Calculated properties

DFT-PBE predicts that K2CaC2O6 [R-3m] (-1% biaxial strain in the (0001) plane) has an atomic volume of 14.3 Å^3/atom. Experimentally, unstrained K2CaC2O6 (R-3m) has a volume of 13.80 Å³/atom (diffraction).
GLLB-SC predicts that HfTi3O8 [P2] (+2.25% biaxial strain in the (001) plane) has a calculated bandgap of 4.76 eV.